DFT results

With DFT (PBEsol), we obtain for alpha-Si3N4 [P31c] (-1% uniaxial strain along [1-100]) a mean transverse strain of 0.260 %.
With DFT (LDA), we obtain for L12 GaFe3 (ferromagnetic configuration) a magnetic moment of 1.66 μB per atom.
With GFN1-xTB (tight binding), we obtain for a sheet of Mo2S3Se (+2.4% biaxial strain in its plane) a calculated band gap of 0.90 eV.
With DFT (PBE), we obtain for hcp Mg [P63/mmc] a lowest optical phonon at the zone centre (negative if imaginary) of 155.7 cm⁻¹.
Calculations on a sheet of GeSc2S2Te2 (-1% biaxial strain in its plane) with DFT (LDA) (remark: doubtful) yield a work function of 5.67 eV.
With PET-MAD-S 1.6 (machine-learned potential), we obtain for intermetallic AuScAg2 [Fm-3m] a formation energy of -0.28 eV per atom.
With DFT (r2SCAN), we obtain for intermetallic YPdIn [F-43m] a lowest optical phonon at the zone centre (negative if imaginary) of 109.1 cm⁻¹.
With DFT (PBE), we obtain for Al2AsN [P-4m2] a formation energy of -0.57 eV per atom.
With LAK, we obtain for GeVCSn [P3m1] (remark: doubtful: it includes the strain energy of another functional's geometry) a formation energy of 0.70 eV per atom.
Calculations on GeSi7 [Pmm2] (external pressure of 4 GPa) with DFT (LDA) yield a lowest optical phonon at the zone centre (negative if imaginary) of 102.0 cm⁻¹.
Calculations on GaSbP6 [R3m] with DFT (LDA) yield a density of states within about 0.2 eV of the Fermi level of 0.196 states/eV per atom.
Calculations on the aluminum hafnium zirconium carbide Al4HfZrC5 [R3m] (-1.5% biaxial strain parallel to (0001)) with DFT (r2SCAN) yield a volume of 11.6 Å³ per atom.
Calculations on orthorhombic MgSiN2 (+2.4% biaxial strain parallel to (010), zero out-of-plane strain) with PBE+D3(BJ) yield an energy relative to the unstrained cell of 14.12 meV/atom and a mean in-plane stress, positive in tension of 8.856 GPa.
With DFT (PBE), we obtain for intermetallic RuRhCo8 [P3m1] a calculated band gap of 0.00 eV.
Calculations on the titanium ruthenium iron oxide Ti2RuFeO6 [R3] (-0.75% [11-20] uniaxial strain) with PET-MAD-S 1.6 (machine-learned potential) yield a volume of 9.8 Å³ per atom.
With DFT (PBE), we obtain for the copper manganese arsenide CuMnAs [Pmm2] (+1% biaxial strain parallel to (001), zero out-of-plane strain) a density of states within about 0.2 eV of the Fermi level of 0.604 states/eV per atom, a spin polarisation near the Fermi level of 12.39 % and a largest spin moment on one atom of 3.230 μB. In the lab, CuMnAs (Pnma) shows an ordered moment of 4.3 μB (for Mn, give or take 0.2, at 6 K, by neutron diffraction, on a single crystal of Cu₀.₉₈Mn₀.₉₆As).
Calculations on the niobium tantalum nitride Nb2TaN3 [C2/m] with DFT (PBEsol) yield a density of states within about 0.4 eV of the Fermi level of 0.402 states/eV per atom.
With HSE06@PBE, we obtain for the hafnium zirconium oxide HfZr3O8 [Cmmm] (external pressure of 6 GPa) a calculated band gap of 5.49 eV.
Calculations on Al2PAs [Pmn21] with DFT (PBE) (remark: doubtful) yield an electron effective mass of 0.33 electron masses.
Calculations on the titanium vanadium oxide TiVO4 [I-4m2] (+3.6% [001] uniaxial strain) with hybrid DFT (HSE06) yield a largest spin moment on one atom of 0.903 μB.
Calculations on zinc blende SnGe (+1.5% biaxial strain parallel to (001)) with PET-OMAD-S (machine-learned potential) (remark: without LO-TO splitting) yield a highest zone-center phonon of 223 cm⁻¹.
With DFT (PBE), we obtain for the titanium tungsten oxide TiWO5 [Pmn21] (-1.2% biaxial strain parallel to (001)) a calculated band gap of 0.79 eV.
Calculations on TiTaSiGe [Pm] with PET-OMat-S (machine-learned potential) yield a volume of 15.8 Å³ per atom.
Calculations on Sn3TiS7Te [R3m] (+1.5% biaxial strain parallel to (0001), zero out-of-plane strain) with DFT (PBE) yield an energy relative to the unstrained cell of 2.437 meV/atom and a mean in-plane stress, positive in tension of 1.107 GPa.
With PET-OMat-S (machine-learned potential), we obtain for the iridium germanide IrGe [Pnma] (-0.5% biaxial strain parallel to (001)) a volume of 15.9 Å³ per atom. Experiment gives unstrained IrGe (Pnma) a volume of 15.37 Å³/atom (diffraction).
With DFT (PBEsol), we obtain for Hf3SiO4 [Imm2] a formation energy of -2.19 eV per atom.
With DFT (r2SCAN), we obtain for the barium zirconium titanium oxide BaZrTi2O7 [Imma] a lattice constant a of 6.930 Å, a lattice constant b of 7.389 Å, a lattice constant c of 10.61 Å, a density of 5.333 g/cm³ and a mean distance to the nearest neighbour of 2.018 Å.
Calculations on the magnesium zinc oxide Mg3ZnO4 [Pm-3m] with DFT (LDA) yield a bulk modulus of 176 GPa.
Calculations on Ba2PbAs2 [Cmc21] with DFT (PBEsol) yield a lattice constant a of 4.471 Å, a lattice constant b of 20.64 Å, a lattice constant c of 7.213 Å, a density of 6.303 g/cm³ and a mean distance to the nearest neighbour of 2.991 Å.
With PBE+D3(BJ), we obtain for GaInSSe [P3m1] (+3% biaxial strain parallel to (0001)) (remark: doubtful: the gap is so narrow that the bands may be inverted) an electron effective mass of 0.07 electron masses.
With DFT (r2SCAN), we obtain for a two-dimensional crystal of vanadium chloride VCl3 (remark: not the ground state) a magnetic moment of 0.00 μB per atom.
Calculations on the sodium tantalum bismuth oxide Na2TaBiO6 [P4/mmm] with MACE-MPA-0 (machine-learned potential) yield a bulk modulus of 137 GPa.